crystal  symmetry  system  measured  functional  result
Cs2NaNi3F12  C2/m  -  -  PBE+U  lattice constant a 12.67 Å; lattice constant b 7.362 Å; lattice constant c 7.340 Å; β of the conventional cell 124.6 °
FeB-type TiSi  Pnma  -1.2% biaxial strain in the (100) plane  TiSi (Pnma): a = 6.55, b = 3.64, c = 4.99 Å (published cell of synthetic TiSi, on the paper's own axes); unstrained TiSi (Pnma): density 4.21 g/cm³ (X-ray)  PBE  lattice constant a 6.609 Å; lattice constant b 3.607 Å; lattice constant c 4.951 Å; density 4.275 g/cm³; mean distance to the nearest neighbour 2.468 Å; shortest distance from Si to its first shell of neighbours 2.392 Å
SnCuAg2  Pmm2, #25  uniaxial strain ∥ [010]: +2%  -  PBEsol  lattice constant a 4.593 Å; lattice constant b 5.972 Å; lattice constant c 4.926 Å; density 9.783 g/cm³; mean distance to the nearest neighbour 2.815 Å; shortest distance from Cu to its first shell of neighbours 2.814 Å
Si7C4Ge3  Imm2  +3% biaxial strain in the (001) plane  -  PBEsol  lattice constant a 3.388 Å; lattice constant b 24.68 Å; lattice constant c 4.872 Å; density 3.769 g/cm³; mean distance to the nearest neighbour 2.040 Å; shortest distance from Ge to its first shell of neighbours 2.303 Å
ZnPbS2  R-3m, #166  at a pressure of 4 GPa  -  PBE  lattice constant a 3.818 Å; lattice constant c 19.28 Å; density 6.894 g/cm³; mean distance to the nearest neighbour 2.652 Å; shortest distance from Zn to its first shell of neighbours 2.567 Å; longest distance from Zn to its first shell of neighbours 2.567 Å
ordered Zr0.5Ti1.5VN3  Pmm2, #25  (001) plane strained biaxially by -1.6%  -  PBEsol  lattice constant a 2.943 Å; lattice constant b 4.177 Å; lattice constant c 9.080 Å; density 6.259 g/cm³; mean distance to the nearest neighbour 2.063 Å; shortest distance from N to its first shell of neighbours 2.014 Å
Ga10RuOs2Eu2  P4/mbm, #127  -  -  PBE+U  lattice constant a 8.980 Å; lattice constant c 6.646 Å
SrPbF4  R-3m  -2% biaxial strain in the (0001) plane  -  PBE  lattice constant a 4.113 Å; lattice constant c 20.95 Å; density 6.019 g/cm³; mean distance to the nearest neighbour 2.539 Å; shortest distance from Sr to its first shell of neighbours 2.526 Å; longest distance from Sr to its first shell of neighbours 2.558 Å
TaTi  Cmmm, #65  -  -  PBEsol  lattice constant a 3.228 Å; lattice constant b 4.591 Å; lattice constant c 4.592 Å; density 11.16 g/cm³; mean distance to the nearest neighbour 2.806 Å; shortest distance from Ti to its first shell of neighbours 2.806 Å
SnMo3S4Se4  Pmm2, #25  (010) plane strained biaxially by -1.5%  -  PBE+D3(BJ)  lattice constant a 3.195 Å; lattice constant b 12.49 Å; lattice constant c 5.871 Å; density 6.029 g/cm³; mean distance to the nearest neighbour 2.465 Å; shortest distance from Se to its first shell of neighbours 2.526 Å
Cd2AsCl  R3m, #160  (0001) plane strained biaxially by -2.4%  -  PBEsol  lattice constant a 4.310 Å; lattice constant c 20.96 Å; density 4.954 g/cm³; mean distance to the nearest neighbour 2.573 Å; shortest distance from Cl to its first shell of neighbours 2.745 Å; longest distance from Cl to its first shell of neighbours 2.964 Å
Mo3Ti3C4Si2  P3m1, #156  -  -  PBEsol  lattice constant a 3.040 Å; lattice constant c 17.52 Å; density 6.347 g/cm³; mean distance to the nearest neighbour 2.188 Å; shortest distance from Ti to its first shell of neighbours 2.079 Å; longest distance from Ti to its first shell of neighbours 2.172 Å
TiTaN2  P4/mmm  +3% biaxial strain in the (001) plane  -  PBEsol  lattice constant a 3.139 Å; lattice constant c 4.247 Å; density 10.19 g/cm³; mean distance to the nearest neighbour 2.124 Å; shortest distance from Ta to its first shell of neighbours 2.124 Å; longest distance from Ta to its first shell of neighbours 2.219 Å
Pb3Ca2Si3  P-4m2, #115  -  -  PBEsol  lattice constant a 4.514 Å; lattice constant c 9.091 Å; density 7.048 g/cm³; mean distance to the nearest neighbour 3.132 Å
AlRbO2  Fd-3m, #227  (111) plane strained biaxially by -1.6%  unstrained AlRbO2 (Fd-3m): a = 7.91 Å (diffraction)  PBEsol  lattice constant a 8.013 Å; density 3.732 g/cm³; mean distance to the nearest neighbour 2.125 Å; shortest distance from Al to its first shell of neighbours 1.730 Å; longest distance from Al to its first shell of neighbours 1.749 Å; strain normal to the (111) plane 0.856 %
MnCdTe2  Cm, #8  uniaxial strain ∥ [010]: +1.5%  -  PBEsol  lattice constant a 7.619 Å; lattice constant b 4.568 Å; lattice constant c 7.660 Å; density 5.560 g/cm³; mean distance to the nearest neighbour 2.699 Å; shortest distance from Cd to its first shell of neighbours 2.782 Å